Within r²SCAN+D3(BJ), CH4Sb2Te [P2_12_12, orthorhombic] (at 0.5 GPa) is found to have a calculated smallest direct gap of 0.494 eV.
Within rVV10, C2N2S [Pbca] is found to have a calculated smallest direct gap of 3.477 eV.
C12H12N2Te2 [P-1, triclinic] (+1.2% uniaxial strain along [001]) was studied in rVV10, where its calculated smallest direct gap equals 1.110 eV.
C4H12Ag2N4O8Pt [P2_1/c, monoclinic] (at 1 GPa) was studied in DD-RSH-CAM, where its calculated smallest direct gap equals 5.008 eV.
Within r²SCAN0, In4NAs2Sb [P-4m2, tetragonal] (remark: doubtful: the k-mesh, or the interpolation on it, may be too coarse) is found to have a calculated smallest direct gap of 0.388 eV.
AgAu2PSe4 [I-42m, tetragonal] was studied in HSE06, where its calculated smallest direct gap equals 0.418 eV and its hole mass (harmonic mean over directions) equals 0.130 m_e.
Within B3PW91, YGaH4F2 [I4/mmm, tetragonal] is found to have a calculated smallest direct gap of 4.624 eV.
BaCaAl2O5 [Cm, monoclinic] (on the lattice of SrCaAl2O5) was studied in sX-LDA, where its calculated smallest direct gap equals 3.984 eV and its median energy of the optical transitions equals 11.11 eV.
Within LDA, RbLi2LaCl6 [R-3, rhombohedral] is found to have a calculated smallest direct gap of 4.732 eV.
Ba2LuBiAu2Te6 [C2/m] was studied in HISS+SOC, where its calculated smallest direct gap equals 0.988 eV and its hole mass (harmonic mean over directions) equals 0.354 m_e.
Within GW (G0W0@r²SCAN), SiGe [P-3m1] is found to have a calculated smallest direct gap of 1.452 eV.
Experimentally, Ag2CdSiS4 (Pmn21) has a band gap of 2.56 eV (powder, diffuse reflectance). Ag2CdSiS4 [I-42m, tetragonal] was studied in HSE06, where its calculated smallest direct gap equals 2.143 eV.
Within LDA, Mg2PbGeO4 [Cm] is found to have a calculated smallest direct gap of 1.714 eV.
Cs2InH5 [P4/mmm, tetragonal] (+1% uniaxial strain along [110]) was studied in DSH, where its calculated smallest direct gap equals 4.149 eV.
Within GW (G0W0@HSE06), Al2Ge2O7 [C2/m, monoclinic] (at 9 GPa) is found to have a calculated smallest direct gap of 7.630 eV.
Within PBEsol, KLaSe2 [R-3m, rhombohedral] (on the lattice of KSmSe2) is found to have a calculated smallest direct gap of 2.289 eV.